Calculated properties

With LAK, we obtain for Mn2SrAs2 (space group P-3m1) a formation energy of -0.88 eV/atom.
Calculations on NaAl11O17 (space group P63/mmc) with vdW-DF-cx yield a formation energy of -3.08 eV/atom.
Calculations on Co3LuB2 (space group P6/mmm) with optB86b-vdW yield a formation energy of -0.56 eV/atom.
Calculations on Heusler SnNbNi2 with optB86b-vdW yield a formation energy of -0.22 eV/atom.
With vdW-DF2, we obtain for zincblende indium monophosphide a formation energy of -0.24 eV/atom. Experiment gives it a formation enthalpy of -88.7 kJ/mol (298 K).
Calculations on AgLaSb2 (space group P4/nmm) with r2SCAN meta-GGA yield a formation energy of -0.85 eV/atom.
With r2SCAN meta-GGA, we obtain for γ-cuprous iodide (space group F-43m) a formation energy of -0.20 eV/atom. As measured, it has a formation enthalpy of -67.8 kJ/mol (298 K).
Calculations on yttrium nickel borocarbide (YNi2B2C) (space group I4/mmm) with vdW-DF2 yield a formation energy of -0.49 eV/atom.
Calculations on AgAsSe2 (space group R-3m) with vdW-DF-cx yield a formation energy of -0.08 eV/atom. Experimentally, AgAsSe2 (phase not stated) has a formation enthalpy of -54.4 kJ/mol (298 K, EMF).
Calculations on InBa2SbSe5 (space group Cmc21) with HSEsol yield a formation energy of -1.35 eV/atom.
Calculations on B2 AuY with MACE-MPA-0 (a learned potential that was trained on PBE), at its own relaxed structure and not DFT's yield a formation energy of -0.87 eV/atom.
With r²SCANh, we obtain for scheelite-type barium molybdate(VI) (space group I41/a) a formation energy of -2.74 eV/atom. In the lab, it shows a formation enthalpy of -373.8 kcal/mol (298 K).
Calculations on half-Heusler MnPtSn (space group F-43m) with r²SCAN+D3 (remark: D3 may have made this false) yield a formation energy of -0.54 eV/atom.
With r²SCAN-L, we obtain for CdI2-type magnesium diiodide (space group P-3m1) a formation energy of -1.16 eV/atom. Experimentally, it has a formation enthalpy of -1.258 eV/atom (298 K).
With vdW-DF-cx, we obtain for chalcopyrite silver indium ditelluride a formation energy of -0.17 eV/atom. When it is measured, the formation enthalpy is -115 kJ/mol (at 298 K, by electromotive force measurements).
With DFT-LDA, we obtain for CsCl-type RhHo a formation energy of -0.90 eV/atom. When it is measured, the formation enthalpy is -174 kJ/mol (298 K, high temperature calorimetry).